Calculations on tetragonal Cd3Cu3P4 [P-42m] with DFT (PBE) yield a ρ_calc of 5.461 g cm⁻³, an average nearest-neighbour interatomic distance of 2.464 angstrom, a cell parameter a of 5.856 angstrom, a unit cell dimension c of 5.780 angstrom and an average Cu-site bond length (4 nearest neighbors) of 2.362 angstrom.
With DFT (PBE), we obtain for Heusler Co2MnGa (uniaxial strain ε = +1.5% along [110]) a ρ_calc of 8.572 g cm⁻³, an average nearest-neighbour interatomic distance of 2.470 angstrom, a smallest first-neighbour distance of gallium of 2.471 angstrom, a longest Ga–neighbour distance in the first coordination sphere of 2.490 angstrom and a mean strain normal to the load axis of -0.423 %.
With DFT (PBE), we obtain for cubic Si5C3 [P-43m] (biaxially strained by +3% in the (001) plane) a ρ_calc of 2.770 g cm⁻³, an average nearest-neighbour interatomic distance of 2.023 angstrom, a smallest first-neighbour distance of carbon of 1.992 angstrom, a longest C–neighbour distance in the first coordination sphere of 2.004 angstrom and a strain component in the direction normal to (001) of -2.164 %.
Calculations on tetragonal SrNi2Ge2 [I4/mmm] with DFT (PBEsol) yield a ρ_calc of 6.708 g cm⁻³, an average nearest-neighbour interatomic distance of 2.530 angstrom, a cell parameter a of 4.128 angstrom, a unit cell dimension c of 10.18 angstrom and an average Sr-site bond length (18 nearest neighbors) of 3.306 angstrom. As measured, it has a = 4.17, c = 10.25 Å.
Calculations on rhombohedral YScN2 [R-3m] with DFT (PBEsol) yield a ρ_calc of 5.290 g cm⁻³ and an average nearest-neighbour interatomic distance of 2.311 angstrom.
With DFT (PBE), we obtain for rhombohedral LuGa2AlS6 [R3] a ρ_calc of 4.472 g cm⁻³, an average nearest-neighbour interatomic distance of 2.416 angstrom, a cell parameter a of 6.328 angstrom, a unit cell dimension c of 17.15 angstrom and an average distance from the S site to the atoms in its nearest-neighbour shell of 2.515 angstrom.
With DFT (PBEsol), we obtain for BaZnF4 [R-3m] a ρ_calc of 5.205 g cm⁻³, an average nearest-neighbour interatomic distance of 2.220 angstrom, a cell parameter a of 4.134 angstrom, a unit cell dimension c of 18.03 angstrom and an average Zn-site bond length (8 nearest neighbors) of 2.310 angstrom.
Calculations on NbSi7C8 [P3m1] with DFT (PBE) yield a ρ_calc of 3.652 g cm⁻³, an average nearest-neighbour interatomic distance of 1.911 angstrom, a cell parameter a of 3.119 angstrom, a unit cell dimension c of 20.81 angstrom and an average Nb-site bond length (4 nearest neighbors) of 2.077 angstrom.
Calculations on tetragonal CuFe7C2 [P4/mmm] with DFT-LDA yield a ρ_calc of 7.993 g cm⁻³, an average nearest-neighbour interatomic distance of 1.985 angstrom, a cell parameter a of 5.192 angstrom, a unit cell dimension c of 3.687 angstrom and an average distance from the Fe site to the atoms in its nearest-neighbour shell of 2.376 angstrom.
Calculations on vacancy-ordered double perovskite Cs2PdI6 (uniaxial strain ε = -2% along [110]) with DFT (PBEsol) yield a ρ_calc of 5.434 g cm⁻³, an average nearest-neighbour interatomic distance of 2.950 angstrom, a smallest first-neighbour distance of palladium of 2.685 angstrom, a longest Pd–neighbour distance in the first coordination sphere of 2.689 angstrom and a mean strain normal to the load axis of 0.709 %.
With DFT (PBE), we obtain for HgAlInTe2Se2 [C2] a ρ_calc of 5.599 g cm⁻³, an average nearest-neighbour interatomic distance of 2.580 angstrom, a cell parameter a of 8.522 angstrom, a b lattice parameter of 11.95 angstrom, a unit cell dimension c of 6.083 angstrom and a β (conventional cell) of 133.7 °.
With DFT-LDA, we obtain for PdAg [P-6m2] a ρ_calc of 11.85 g cm⁻³, an average nearest-neighbour interatomic distance of 2.753 angstrom, a cell parameter a of 2.753 angstrom, a unit cell dimension c of 4.577 angstrom and an average Pd-site bond length (12 nearest neighbors) of 2.769 angstrom.
Calculations on TiNbCP [R3m] with DFT (PBEsol) yield a ρ_calc of 5.917 g cm⁻³, an average nearest-neighbour interatomic distance of 2.263 angstrom, a cell parameter a of 3.222 angstrom, a unit cell dimension c of 17.21 angstrom and an average P-site bond length (6 nearest neighbors) of 2.538 angstrom.
Calculations on monoclinic MnSnTa2O8 [C2/m] (↑↓↑↓ spin stacking of (010) planes) with DFT (PBEsol) yield a ρ_calc of 6.398 g cm⁻³ and an average nearest-neighbour interatomic distance of 1.879 angstrom. When MnSnTa2O8 (wodginite, C2/c) is measured, the density is 7.69 g/cm³ (single crystal, natural mineral).
Calculations on cubic BaZrO3 with DFT (PBEsol) yield a ρ_calc of 6.240 g cm⁻³, an average nearest-neighbour interatomic distance of 2.269 angstrom, a cell parameter a of 4.191 angstrom and an average Zr-site bond length (6 nearest neighbors) of 2.095 angstrom. Experimentally, it has a density of 6.26 g/cm³ (cubic, theoretical (X-ray) density) and a = 4.191 Å (cubic perovskite, 298 K, X-ray diffraction).
With DFT (PBE), we obtain for monoclinic TaRuSe4 [P21/c] a ρ_calc of 8.327 g cm⁻³, an average nearest-neighbour interatomic distance of 2.518 angstrom, a cell parameter a of 6.263 angstrom, a b lattice parameter of 6.148 angstrom, a unit cell dimension c of 6.193 angstrom and a β (conventional cell) of 90.61 °.
Calculations on PtAl2 [P-3m1] with DFT (PBEsol) yield a ρ_calc of 9.033 g cm⁻³, an average nearest-neighbour interatomic distance of 2.602 angstrom, a cell parameter a of 2.916 angstrom, a unit cell dimension c of 6.215 angstrom and an average Pt-site bond length (6 nearest neighbors) of 2.602 angstrom. In experiments on PtAl2 (Fm-3m), the density is 7.963 g/cm³ (X-ray).
Calculations on hexagonal Al2InGaS6 [P-6m2] with r2SCAN meta-GGA yield a ρ_calc of 3.483 g cm⁻³, an average nearest-neighbour interatomic distance of 2.443 angstrom, a cell parameter a of 3.932 angstrom, a unit cell dimension c of 15.35 angstrom and an average Al-site bond length (6 nearest neighbors) of 2.562 angstrom.
Calculations on rhombohedral ScBi2AlO6 [R3] with DFT (PBE) yield a ρ_calc of 5.927 g cm⁻³, an average nearest-neighbour interatomic distance of 1.991 angstrom, a cell parameter a of 5.268 angstrom, a unit cell dimension c of 20.49 angstrom and an average Bi-site bond length (6 nearest neighbors) of 2.821 angstrom.
Calculations on hexagonal InWN2 [P63/mmc] with DFT (PBEsol) yield a ρ_calc of 11.08 g cm⁻³, an average nearest-neighbour interatomic distance of 2.232 angstrom, a cell parameter a of 2.953 angstrom, a unit cell dimension c of 12.97 angstrom and an average In-site bond length (6 nearest neighbors) of 2.650 angstrom.
Calculations on Na4Cr4PAs3 [Pmm2] with DFT (PBEsol) yield a ρ_calc of 4.173 g cm⁻³, an average nearest-neighbour interatomic distance of 2.596 angstrom, a cell parameter a of 4.039 angstrom, a b lattice parameter of 8.085 angstrom, a unit cell dimension c of 6.771 angstrom and an average Cr-site bond length (8 nearest neighbors) of 2.630 angstrom.
Calculations on trigonal ScAl2BP4 [P3m1] with DFT (PBE) yield a ρ_calc of 2.461 g cm⁻³, an average nearest-neighbour interatomic distance of 2.252 angstrom, a cell parameter a of 3.743 angstrom, a unit cell dimension c of 12.99 angstrom and an average distance from the P site to the atoms in its nearest-neighbour shell of 2.317 angstrom.
Calculations on Ti7PdSi8 [Pm] with DFT (PBEsol) yield a ρ_calc of 4.767 g cm⁻³, an average nearest-neighbour interatomic distance of 2.461 angstrom, a cell parameter a of 6.427 angstrom, a b lattice parameter of 3.641 angstrom, a unit cell dimension c of 9.917 angstrom and a β (conventional cell) of 90.04 °.
With DFT (PBE), we obtain for orthorhombic LaScO3 [Pmm2] a ρ_calc of 5.066 g cm⁻³, an average nearest-neighbour interatomic distance of 2.187 angstrom, a cell parameter a of 3.466 angstrom, a b lattice parameter of 4.008 angstrom, a unit cell dimension c of 5.470 angstrom and an average La-site bond length (6 nearest neighbors) of 2.432 angstrom. Experimentally, LaScO3 (perovskite, Pnma) has a density of 5.786 g/cm³ (from unit-cell volume).
Calculations on tetragonal Sc2O2Se [I-4m2] with DFT-LDA yield a ρ_calc of 4.331 g cm⁻³, an average nearest-neighbour interatomic distance of 2.122 angstrom, a cell parameter a of 3.710 angstrom, a unit cell dimension c of 11.19 angstrom and an average O-site bond length (3 nearest neighbors) of 2.012 angstrom.
Calculations on rhombohedral Al2O3 [R3m] with DFT (PBEsol) yield a ρ_calc of 3.708 g cm⁻³, an average nearest-neighbour interatomic distance of 1.870 angstrom, a cell parameter a of 3.020 angstrom, a unit cell dimension c of 17.34 angstrom and a minimum nearest-neighbour distance for Al of 1.744 angstrom. In the lab, Al2O3 (phase not stated) shows a density of 3.97 g/cm³ (298 K, fibers).
With DFT (PBEsol), we obtain for monoclinic Cd4GeS6 [Cc] a ρ_calc of 4.699 g cm⁻³, an average nearest-neighbour interatomic distance of 2.381 angstrom, a cell parameter a of 12.30 angstrom, a b lattice parameter of 7.086 angstrom, a unit cell dimension c of 12.34 angstrom and a β (conventional cell) of 110.1 °. Measurements on it find a density of 4.7 g/cm³ (monoclinic) and a = 12.326, b = 7.088, c = 12.365 Å (293 K, X-ray diffraction, on the paper's own axes).
With r2SCAN meta-GGA, we obtain for LiNbO3-type GaFeO3 (remark: not the ground state) a ρ_calc of 5.779 g cm⁻³, an average nearest-neighbour interatomic distance of 1.941 angstrom, a cell parameter a of 5.042 angstrom, a unit cell dimension c of 13.59 angstrom and an average Ga-site bond length (6 nearest neighbors) of 2.003 angstrom. When GaFeO3 (phase not stated) is measured, the density is 5.53 g/cm³ (Ga(2-x)Fe(x)O3 with x about 1, orthorhombic).
With DFT (PBE), we obtain for cubic Cs2TlBiI6 [Fm-3m] a ρ_calc of 4.501 g cm⁻³, an average nearest-neighbour interatomic distance of 3.407 angstrom, a cell parameter a of 12.86 angstrom and an average I-site bond length (2 nearest neighbors) of 3.214 angstrom.
Calculations on rhombohedral Pd4SiGe3 [R3] with DFT (PBE) yield a ρ_calc of 8.827 g cm⁻³, an average nearest-neighbour interatomic distance of 2.592 angstrom, a cell parameter a of 7.219 angstrom, a unit cell dimension c of 8.399 angstrom and an average Pd-site bond length (13 nearest neighbors) of 2.880 angstrom.
Calculations on monoclinic Ni4PtGe3 [Pm] with DFT-LDA yield a ρ_calc of 10.76 g cm⁻³, an average nearest-neighbour interatomic distance of 2.338 angstrom, a cell parameter a of 4.856 angstrom, a b lattice parameter of 3.856 angstrom, a unit cell dimension c of 5.423 angstrom and a β (conventional cell) of 100.0 °.
Calculations on trigonal SnWS2Te2 [P3m1] with rev-vdW-DF2 yield a ρ_calc of 7.295 g cm⁻³, an average nearest-neighbour interatomic distance of 2.841 angstrom, a cell parameter a of 3.246 angstrom, a unit cell dimension c of 15.51 angstrom and an average W-site bond length (6 nearest neighbors) of 2.437 angstrom.